We ran HSE06+D3 on As2S2Se in No. 166 and found that its lattice parameter a is 3.635 Å, its cell length c is 27.73 Å, its ρ_calc is 4.598 g cm⁻³, its average nearest-neighbor distance is 2.533 Å, its shortest bond length from As to its first coordination sphere is 2.478 Å and its distance from arsenic to the furthest atom in its first coordination sphere is 2.756 Å. When CaPd2SiP in No. 107 is calculated with DFT-r2SCAN, the lattice parameter a is 4.138 Å, the cell length c is 9.908 Å, the ρ_calc is 6.107 g cm⁻³, the average nearest-neighbor distance is 2.492 Å, the shortest bond length from Si to its first coordination sphere is 2.234 Å and the distance from silicon to the furthest atom in its first coordination sphere is 2.442 Å. We ran DFT-r2SCAN on Nb2O5 (niobium pentoxide) in No. 51 (+2% (001) biaxial strain) and found that its lattice parameter a is 7.513 Å, its unit-cell edge length b is 3.915 Å, its cell length c is 6.113 Å, its ρ_calc is 4.910 g cm⁻³, its average nearest-neighbor distance is 1.948 Å and its shortest bond length from O to its first coordination sphere is 1.911 Å. In the lab, unstrained Nb2O5 (phase not stated) shows a density of 4.47 g/cm³ (given as specific gravity). When C4H5N3O2 in No. 1 is calculated with r2SCAN+D3(BJ) (remark: doubtful), the lattice parameter a is 3.916 Å and the shortest bond length from N to its first coordination sphere is 1.230 Å. In experiments on it, a = 3.898, b = 5.723, c = 6.267 Å (single crystal, 104.8 K, single-crystal X-ray diffraction, on the paper's own axes). We ran DFT-HSE06 on Cs3ScF6 in Fm-3m and found that its lattice parameter a is 9.703 Å, its ρ_calc is 4.055 g cm⁻³ and its average nearest-neighbor distance is 2.392 Å. We ran DFT-r2SCAN on Hf2Ti2PdCu in No. 65 and found that its lattice parameter a is 4.342 Å, its unit-cell edge length b is 11.15 Å, its cell length c is 4.301 Å, its ρ_calc is 9.931 g cm⁻³, its average nearest-neighbor distance is 2.795 Å and its shortest bond length from Cu to its first coordination sphere is 2.799 Å. When Ba3RhC3N3 in No. 176 (pressurized to 8 GPa) is calculated with DFT-r2SCAN, the lattice parameter a is 8.904 Å, the cell length c is 5.586 Å, the ρ_calc is 5.134 g cm⁻³, the average nearest-neighbor distance is 1.711 Å, the shortest bond length from C to its first coordination sphere is 1.226 Å and the distance from carbon to the furthest atom in its first coordination sphere is 1.226 Å. When Ba3RhC3N3 (P63/m) at ambient pressure is measured, a = 9.233, c = 5.816 Å (293 K, synchrotron powder diffraction). We ran DFT-r2SCAN on Zr2RuPt3Si4 in No. 115 (pressurized to 15 GPa) and found that its lattice parameter a is 3.829 Å, its cell length c is 10.23 Å, its ρ_calc is 10.87 g cm⁻³, its average nearest-neighbor distance is 2.444 Å, its shortest bond length from Zr to its first coordination sphere is 2.861 Å and its distance from zirconium to the furthest atom in its first coordination sphere is 3.040 Å. When InGa6P3As4 in No. 160 is calculated with DFT-r2SCAN, the lattice parameter a is 3.986 Å, the cell length c is 68.44 Å, the ρ_calc is 4.896 g cm⁻³ and the average nearest-neighbor distance is 2.410 Å. We ran DFT-PBEsol on Ca4MgIn3 in No. 166 and found that its lattice parameter a is 5.392 Å, its cell length c is 26.44 Å, its ρ_calc is 3.959 g cm⁻³ and its average nearest-neighbor distance is 3.265 Å. When Ta2Nb2Ru5Co in Cm (Cm order with 80% unlike pairs) is calculated with DFT-r2SCAN, the lattice parameter a is 14.22 Å, the unit-cell edge length b is 4.205 Å, the cell length c is 5.359 Å, the ρ_calc is 12.29 g cm⁻³ and the average nearest-neighbor distance is 2.603 Å. When C6H12AgN2O8 in No. 2 (+1.2% (001) biaxial strain) is calculated with r2SCAN+D3(BJ), the lattice parameter a is 4.719 Å, the unit-cell edge length b is 6.504 Å, the cell length c is 8.983 Å, the ρ_calc is 2.180 g cm⁻³, the average nearest-neighbor distance is 1.156 Å and the shortest bond length from N to its first coordination sphere is 1.287 Å. We ran DFT-HSE06 on AgCuAl2S4 in I-42m and found that its lattice parameter a is 5.294 Å, its cell length c is 11.35 Å, its ρ_calc is 3.693 g cm⁻³, its average nearest-neighbor distance is 2.314 Å, its shortest bond length from Al to its first coordination sphere is 2.275 Å and its distance from aluminum to the furthest atom in its first coordination sphere is 2.275 Å. We ran DFT-r2SCAN on Zr4NiPt3Ge4 in Pm and found that its lattice parameter a is 6.667 Å, its unit-cell edge length b is 3.956 Å, its cell length c is 7.622 Å, its ρ_calc is 10.73 g cm⁻³, its average nearest-neighbor distance is 2.585 Å and its lattice angle β of the conventional cell is 90.27 deg. We ran r2SCAN+D3(BJ) on α-SnO in P4/nmm (+2.4% uniaxial strain along [110]) and found that its lattice parameter a is 3.840 Å, its cell length c is 4.746 Å, its ρ_calc is 6.393 g cm⁻³, its average nearest-neighbor distance is 2.228 Å, its shortest bond length from O to its first coordination sphere is 2.228 Å and its distance from oxygen to the furthest atom in its first coordination sphere is 2.228 Å. In experiments on unstrained SnO (litharge type (B10), P4/nmm), a = 3.796 Å. In experiments on unstrained SnO (tP4, P4/nmm), the density is 6.45 g/cm³. When CaZnGe in No. 194 is calculated with DFT-r2SCAN, the lattice parameter a is 4.262 Å, the cell length c is 8.275 Å, the ρ_calc is 4.544 g cm⁻³ and the average nearest-neighbor distance is 2.712 Å. When ordered MoSnS3.5Se0.5 in No. 156 (pressurized to 1 GPa) is calculated with rVV10, the lattice parameter a is 3.534 Å, the cell length c is 23.12 Å, the ρ_calc is 4.864 g cm⁻³, the average nearest-neighbor distance is 2.536 Å and the mean bond length between the Mo site and its 6 nearest neighbours is 2.519 Å. When Pd2Pb in No. 194 (-2% (0001) biaxial strain) is calculated with DFT-r2SCAN, the lattice parameter a is 4.567 Å, the cell length c is 5.860 Å, the ρ_calc is 13.18 g cm⁻³, the average nearest-neighbor distance is 2.734 Å, the shortest bond length from Pd to its first coordination sphere is 2.637 Å and the distance from palladium to the furthest atom in its first coordination sphere is 3.016 Å. We ran DFT-r2SCAN on Si4CSn3 in No. 160 and found that its lattice parameter a is 4.014 Å, its cell length c is 39.65 Å, its ρ_calc is 4.326 g cm⁻³, its average nearest-neighbor distance is 2.373 Å, its shortest bond length from Sn to its first coordination sphere is 2.204 Å and its distance from tin to the furthest atom in its first coordination sphere is 2.594 Å. We ran DFT-r2SCAN on Ca3Zn2As4 in No. 12 and found that its lattice parameter a is 15.43 Å, its unit-cell edge length b is 4.169 Å, its cell length c is 6.748 Å, its ρ_calc is 4.577 g cm⁻³, its average nearest-neighbor distance is 2.683 Å and its lattice angle β of the conventional cell is 113.0 deg. When ordered Mg0.5Cd0.5GeO2 in No. 25 is calculated with DFT-HSE06, the lattice parameter a is 3.232 Å, the unit-cell edge length b is 7.994 Å, the cell length c is 4.620 Å, the ρ_calc is 4.813 g cm⁻³ and the average nearest-neighbor distance is 1.961 Å. When NiWO4 in P2/c (-1% biaxial strain in the (010) plane) is calculated with DFT-r2SCAN, the lattice parameter a is 4.540 Å, the unit-cell edge length b is 5.717 Å, the cell length c is 4.870 Å, the ρ_calc is 8.053 g cm⁻³, the average nearest-neighbor distance is 1.876 Å and the shortest bond length from O to its first coordination sphere is 1.809 Å. Experiment gives NiWO4 (P2/c) a = 4.599, b = 5.661, c = 4.907 Å (powder, on the paper's own axes). When C3Si in No. 51 (+4.5% (001) biaxial strain) is calculated with DFT-HSE06, the lattice parameter a is 2.914 Å, the unit-cell edge length b is 2.926 Å, the cell length c is 7.952 Å, the ρ_calc is 3.140 g cm⁻³, the average nearest-neighbor distance is 1.732 Å and the shortest bond length from C to its first coordination sphere is 1.692 Å. When Y2FeC in No. 71 (+0.5% (001) biaxial strain) is calculated with DFT-PBEsol, the lattice parameter a is 3.516 Å, the unit-cell edge length b is 3.650 Å, the cell length c is 12.57 Å, the ρ_calc is 5.059 g cm⁻³, the average nearest-neighbor distance is 2.115 Å and the shortest bond length from Fe to its first coordination sphere is 1.825 Å. When SrFeCr2O8 in No. 164 (uniaxial [11-20] strain of -2%) is calculated with DFT-r2SCAN, the lattice parameter a is 5.419 Å, the cell length c is 6.787 Å, the ρ_calc is 3.669 g cm⁻³, the average nearest-neighbor distance is 1.753 Å, the shortest bond length from O to its first coordination sphere is 1.623 Å and the distance from oxygen to the furthest atom in its first coordination sphere is 1.666 Å. We ran DFT-r2SCAN on PdAu2In in P3m1 (-1.5% uniaxial strain along [11-20]) and found that its lattice parameter a is 3.137 Å, its cell length c is 8.694 Å, its ρ_calc is 14.02 g cm⁻³, its average nearest-neighbor distance is 2.778 Å, its shortest bond length from In to its first coordination sphere is 2.726 Å and its distance from indium to the furthest atom in its first coordination sphere is 3.137 Å. We ran r2SCAN+D3(BJ) on BiPOS2 in No. 129 (pressurized to 1 GPa) and found that its lattice parameter a is 3.713 Å, its cell length c is 12.88 Å, its ρ_calc is 5.987 g cm⁻³, its average nearest-neighbor distance is 2.267 Å, its shortest bond length from S to its first coordination sphere is 2.064 Å and its distance from sulfur to the furthest atom in its first coordination sphere is 2.635 Å. When V6MnCo in Cmmm (at 7.5 GPa) is calculated with DFT-r2SCAN, the lattice parameter a is 5.745 Å, the unit-cell edge length b is 17.23 Å, the cell length c is 5.746 Å, the ρ_calc is 7.349 g cm⁻³, the average nearest-neighbor distance is 2.478 Å and the shortest bond length from V to its first coordination sphere is 2.468 Å. When LaMnGe in No. 129 (uniaxial [001] strain of -1%) is calculated with DFT-PBEsol, the lattice parameter a is 4.079 Å, the cell length c is 7.339 Å, the ρ_calc is 7.247 g cm⁻³, the average nearest-neighbor distance is 2.661 Å, the shortest bond length from Mn to its first coordination sphere is 2.468 Å and the distance from manganese to the furthest atom in its first coordination sphere is 2.468 Å. In experiments on unstrained LaMnGe (P4/nmm), a = 4.254 Å. We ran DFT-HSE06 on NaSrRhF6 in No. 149 (+2.4% (0001) biaxial strain) and found that its lattice parameter a is 5.679 Å, its cell length c is 4.996 Å, its ρ_calc is 3.898 g cm⁻³, its average nearest-neighbor distance is 2.073 Å, its shortest bond length from Rh to its first coordination sphere is 1.985 Å and its distance from rhodium to the furthest atom in its first coordination sphere is 1.985 Å. When C3H5ClN2O in No. 14 is calculated with HSE06+D3, the lattice parameter a is 4.236 Å, the unit-cell edge length b is 10.89 Å, the cell length c is 11.55 Å, the ρ_calc is 1.581 g cm⁻³, the average nearest-neighbor distance is 1.148 Å and the lattice angle β of the conventional cell is 108.0 deg. In the lab, C3H5ClN2O (P21/c) shows a = 4.269, b = 10.754 Å (single crystal, 173 K, single-crystal X-ray diffraction, on the paper's own axes). We ran DFT-r2SCAN on La2NiCuSi4 in No. 38 (-1.2% (001) biaxial strain) and found that its lattice parameter a is 4.052 Å, its unit-cell edge length b is 4.199 Å, its cell length c is 16.98 Å, its ρ_calc is 5.891 g cm⁻³, its average nearest-neighbor distance is 2.549 Å and its shortest bond length from Cu to its first coordination sphere is 2.392 Å.